Calculated properties

AuAg2In (I4/mmm); PET-OMAD-S (machine-learned potential); E_f: -0.1 eV atom⁻¹
Ag2BaS2 (I41/amd); r²SCAN; min. optical phonon freq. at Γ (imag. as negative): 21.08 cm-1; average ε∞: 5.370; orientationally averaged refractive index in the long-wavelength limit: 2.317; signed birefringence (nε − nω): 0.031
CdO4Zn3 (R3m); TASK; hole effective mass mh* harmonically averaged over directions: 0.729 m₀
Ta5Ge (P2/m); HSE06; calculated bandgap: 0.0 eV
MgO6Pd3 (Cmmm); PBEsol; conduction-band effective mass: 1.12 m₀
Ga2SbTe4 (I4/m); GAM; DOS near EF (about ±0.2 eV): 0.712 states/eV per atom
GaSc3 (Pm-3m); SevenNet-0 (machine-learned potential); min. optical phonon freq. at Γ (imag. as negative): 92.29 cm-1
Cd4SeTe3 (P-43m); PBEsol; calculated bandgap: 0.5 eV
P4TaVW2 (C2); SevenNet-0 (machine-learned potential); bulk modulus K: 196 GPa
Ru2SiP (P4/mmm); PET-MAD-S 1.6 (machine-learned potential); min. optical phonon freq. at Γ (imag. as negative): 123.6 cm-1
CrRu6Ti (P4/mmm); LDA; calculated bandgap: 0.0 eV
FrCs4HBr4 (I4/m); r2SCAN+rVV10; volume per atom: 45 A^3/atom
CrFeSe2 (P-4m2); rVV10 (remark: not the ground state); total magnetic moment per atom: 0.7 Bohr magnetons per atom
CuCd2GaTe4 (I-42m); PBEsol (remark: without LO-TO splitting); highest-frequency Γ mode without LO–TO splitting: 191 cm-1
3R-MoSSe (R3m), under biaxial strain of +0.75% in the (0001) plane; HSE06+D3(BJ); calculated bandgap: 1.2 eV [measured: MoSSe (P3m1): optical gap = 1.78 eV (film, 1 layer, 0 K, photoluminescence of the neutral exciton)]
In3NAs2 (P3m1), +1% biaxial strain in the (10-10) plane; r²SCAN (remark: without LO-TO splitting); highest-frequency Γ mode without LO–TO splitting: 488 cm-1